## orthorhombic ZnGeN2 (space group Pna21)
PBE+D3(BJ) results
volume: 11.6 Å³/atom
measured: volume = 11.40 Å³/atom (diffraction)

## NbO<sub>4</sub>Sc (space group P-4m2)
DFT (PBE) results
remark: doubtful
mean electron mass: 0.62 m_e